Calculated properties

According to rVV10, D024 TiPd3 (P63/mmc, No. 194) has an average volume per atom of 15.4 Å³ per atom. Experiment gives TiPd3 (Pm-3m) a volume of 13.94 Å³/atom (diffraction). At the r2SCANh level, SmBiW2O9 (Pnma) (remark: 4f levels left out) shows a calculated bandgap of 4.35 eV. At the DFT-HSE06 level, monoclinic Nd2Ti2O7 (P21, No. 4) shows a length of lattice vector a of 7.640 angstrom, a unit-cell parameter b of 5.473 angstrom, a c-axis lattice parameter of 13.118 angstrom and a ∠(a, c) of 98.44 degrees. Measurements on Nd2Ti2O7 (P21) find a = 7.67, b = 5.46, c = 12.99 Å (on the paper's own axes). According to r2SCAN0, olivine LiFePO4 has a calculated bandgap of 5.40 eV. At the DFT-r2SCAN level, rock-salt SrSe shows an average volume per atom of 30.9 Å³ per atom. As measured, SrSe (Fm-3m) has a volume of 30.23 Å³/atom (diffraction). At the DFT-HSE06 level, Bi2Mo2O9 (P21/c, No. 14) (remark: of the electrons alone, at long wavelengths) shows an optical index n of 2.12 and an optical birefringence of 0.0322. According to RPBE, CrB-type ZrNi has a ΔHf of -0.47 eV per atom. Experimentally, ZrNi (Cmcm) has a formation enthalpy of -101 kJ/mol (298 K, direct synthesis calorimetry). At the DFT-r2SCAN level, calcite CaCO3 (R-3c) shows an elastic constant C33 of 89.5 GPa, an elastic constant C44 of 35.9 GPa and an elastic constant C66 of 46.8 GPa. In the lab, CaCO3 (R-3c) shows a C33 of 80.1 GPa (calcite, single crystal, 298 K), a C44 of 33.5 GPa (calcite) and a C66 of 43.7 GPa (calcite, single crystal). According to optB88-vdW, CsSc(SeO3)2 (Pnma) has a ΔHf of -1.92 eV per atom. At the r2SCAN+D4 level, ZnMn2O4 (I41/amd, No. 141) (remark: the highest of several in any direction; with HSE06's ε∞) shows an ωLO(Γ) of 734 cm⁻¹. According to r2SCANh, α-Mg3Bi2 has a ΔHf of -0.35 eV per atom. When it is measured, the formation enthalpy is -36.5 kcal/mol, or -0.317 eV/atom. At the DFT-r2SCAN level, T′-Nd2CuO4 (remark: the highest polar mode's) shows a long-wavelength transverse optical (TO) phonon frequency of 511 cm⁻¹.